First-principles data

compound; space group; system; functional; remark; calculated band gap [eV]; experiment
CsTmO2; R-3m; -; OFR2; -; 0.0; -
W2Mo2SeTe7; P3m1; -1% uniaxial strain along [1-100]; HSE06; -; 0.9; -
Y2C3N6; R-3c; +3.6% biaxial strain in the (0001) plane, other dimensions held; PBEsol; -; 3.8; -
monoclinic MgWO4; -; -1.5% uniaxial strain along [010]; RS-DDH; -; 5.5; unstrained MgWO4 (wolframite, monoclinic, P2/c): band gap = 4.06 eV
Zr3NbAl2C2; P-3m1; P-3m1 order with 0% unlike pairs; r2SCAN; -; 0.0; -
Ir5Pd; Pm; at 4 GPa; PBEsol+DMFT; -; 0.0; -
NaLi2AgI4; I-4; -; r2SCAN+D3(BJ)-ATM; -; 3.7; -
Al3B5N8; P-6m2; at 4 GPa; rev-vdW-DF2; -; 0.0; -
RhAgIr6; P4/mmm; -; HSE06; -; 0.0; -
Li4Ba2SrCaBi4; C2/m; -; PBEsol; -; 0.2; -
Mg6SnAl; P4/mmm; +1.5% biaxial strain in the (100) plane, other dimensions held; MVS; -; 0.0; -
CdPt5Pd2; I4/mmm; -; HSE06; -; 0.0; -
ScIr2Cd; Fm-3m; -; optB86b-vdW; -; 0.0; -
C10H12O8; P-1; -; HSE06+D3(BJ); doubtful: the cell isn't fully relaxed; 4.6; -
In2Al4N5Sb; P3m1; -; M06-SX; -; 0.0; -
TiIrCuAl5; P3m1; +3% biaxial strain in the (0001) plane, other dimensions held; PBEsol; -; 0.0; -
TiNi6Bi; P4/mmm; -; SG4; -; 0.0; -
Ta3RhCo4Ir4; P2/m; -; r2SCAN; -; 0.0; -
KScSSe; R3m; -; PBEsol; -; 1.3; -
MgCu2SiS2TeSe; Cc; -; TM; -; 0.0; -
PtCo2PdNi4; Pmmm; +1% uniaxial strain along [100]; MS-PBEl; -; 0.0; -
Mn2Pt5Co; P3m1; -; MS0; -; 0.0; -
Co3Cu5; Pmm2; -; HSE06; -; 0.0; -
WNiP; P-62m; -3.6% uniaxial strain along [0001], other dimensions held; HSE06; -; 0.0; -
Cs2UO4; Cmmm; -; r2SCAN+SOC; -; 1.9; -
Ta4Ni; I4/m; on the lattice of Ta4Pd; HISS; -; 0.0; -
SrPb2Te3; Immm; -; QSGW; -; 1.9; -
Sn2S3Se; C2/m; -; HSE06+D3; -; 1.8; -
Pb4CdS3Se2; R3m; -; SCAN+rVV10; -; 0.7; -
TeSO4; C2/c; at 8 GPa; RS-DDH; -; 4.4; -
La2PdCdSb2O2; P-4m2; -; PBEsol+DMFT; -; 0.0; -
TaRh2; Immm; -; PBEsol+SOC; -; 0.0; -